crystal & symmetry & functional & calculated VBM–CBM gap [eV] & observed \\
\hline
Sr32Ge7RuN32 & C2 & r2SCANh & 0.61 & - \\
TlZnOF$_3$ & Pmn2$_1$, No. 31 & DFT-HSE06 & 2.02 & - \\
Li8Ge2TeSe7 & Pm & r2SCAN+rVV10 & 2.11 & - \\
LaCu$_{12}$Zn$_5$AlGe$_5$Se$_{24}$ & C2, No. 5 & DFT-HSE06 & 0.73 & - \\
Mg2RuCl6 & C2/m & DFT-HSE06 & 3.64 & - \\
In$_{11}$Ga$_{12}$Sn$_2$P$_{23}$ & P3m1, No. 156 & DFT-HSE06 & 0.80 & - \\
BaIn$_2$Se$_4$ & Pnma, No. 62 & DFT-HSE06 & 1.22 & BaIn2Se4 (Fddd): band gap = 2.62 eV (single crystal, 11 K, optical energy gap) \\
Ti$_5$Fe$_4$In$_2$ & Cmmm, No. 65 & DFT-r2SCAN & 0.00 & - \\
Ru3BiSb5 & P21 & DFT-HSE06 & 0.43 & - \\
MnFeVSb$_2$(PO$_4$)$_6$ & R3, No. 146 & r2SCAN+U & 1.41 & - \\
GaSi2O4(AsO4) & P32 & DFT-HSE06 & 5.52 & - \\
Chevrel-phase MgMo3Se4 & P-1 & DFT-r2SCAN & 1.23 & - \\
Ag2ZrO3 & C2/m & DFT-HSE06 & 2.78 & - \\
TiV$_2$O$_6$ & P4$_2$/mnm, No. 136 & r2SCAN+U & 0.75 & - \\
rhombohedral Sb & - & r2SCAN+rVV10 & 0.00 & Sb (amorphous): band gap = 0.1 eV \\
LiGdMo$_2$O$_8$ & P2/c, No. 13 & DFT-HSE06 & 4.41 & - \\